| Compound | Symmetry | Functional | Remark | V/N [Å^3/atom] | experiment |
|---|---|---|---|---|---|
| α-lithium nitride | - | SCAN | - | 10.8 | volume 11.36 Å³/atom (diffraction) |
| bismoclite (bismuth chloride oxide) | - | PBE0 | - | 19.7 | volume 18.59 Å³/atom (diffraction) |
| B2 ScIr | - | r²SCAN | - | 16.6 | volume 16.48 Å³/atom (diffraction) |
| PbVO$_{2}$(SeO$_{3}$)F | Pbca | BEEF-vdW | - | 15.7 | volume 14.46 Å³/atom (293 K, diffraction) |
| wolframite-type iron(II) tungstate | - | HSEsol | - | 10.9 | volume 11.66 Å³/atom (diffraction) |
| Mn2Al3Si3O11(OH)3 | P21/m | PBE+D3 | D3 may have made this false | 9.2 | volume 9.33 Å³/atom (diffraction) |
| NaCl-type lithium hydride | - | PBEsol, at 300 K with vibrations, on the crystal relaxed again in that | - | 8.5 | volume 8.16 Å³/atom (diffraction) |
| Ba6BiB3S12 | P21/c | GGA-PBE | - | 26.4 | volume 25.68 Å³/atom (293 K, diffraction) |
| tetragonal dimanganese boride | - | r2SCAN0 | - | 11.9 | volume 9.29 Å³/atom (diffraction) |
| B11 TiAg | P4/nmm | MACE-MPA-0 (a learned potential that was trained on PBE), at its own relaxed structure and not DFT's | - | 17.6 | TiAg (P4/mmm): volume 17.17 Å³/atom (diffraction) |
| zinc-blende gallium(III) nitride | F$\bar{4}$3m | vdW-DF-cx | - | 11.5 | GaN (P63mc): volume 11.52 Å³/atom (diffraction) |
| Ag2GeS3 | Cmc21 | HSE | - | 22.7 | volume 22.06 Å³/atom (diffraction) |
| pseudo-hollandite TlCr$_{5}$Se$_{8}$ | - | B3LYP | - | 23.2 | volume 20.76 Å³/atom (diffraction) |
| α-magnesium bismuthide | - | vdW-DF3-opt2 | - | 28.0 | - |
| YAu2 | I4/mmm | LDA | - | 19.6 | - |
| CsMnBr$_{3}$ (cesium manganese tribromide) | P6$_{3}$/mmc | optB86b-vdW | - | 31.4 | volume 32.76 Å³/atom (diffraction) |
| CaCl2-type CaBr2 | Pnnm | HSE | - | 33.7 | volume 32.74 Å³/atom (diffraction) |
| Ga$_{2}$SnGeS$_{6}$ | Fdd2 | AM05 | - | 24.4 | volume 23.79 Å³/atom (298 K, diffraction) |
| corundum-type Mg$_{4}$Nb$_{2}$O$_{9}$ | - | LDA | - | 10.4 | volume 10.79 Å³/atom (diffraction) |
| zinc aluminate spinel | Fd$\bar{3}$m | revTPSS | - | 9.6 | volume 9.44 Å³/atom (diffraction) |
| monazite cerium(III) phosphate | - | BLYP | - | 13.4 | volume 12.48 Å³/atom (diffraction) |
| C15 LuRh$_{2}$ | Fd$\bar{3}$m | r2SCAN+D4 | - | 16.8 | volume 16.58 Å³/atom (diffraction) |
| Cd12Ge17B8O58 | P-4 | B3LYP | - | 11.5 | volume 11.02 Å³/atom (293 K, diffraction) |
| BaGa$_{2}$Ge$_{2}$O$_{8}$ | P2$_{1}$/c | HSEsol | - | 15.4 | volume 15.61 Å³/atom (diffraction) |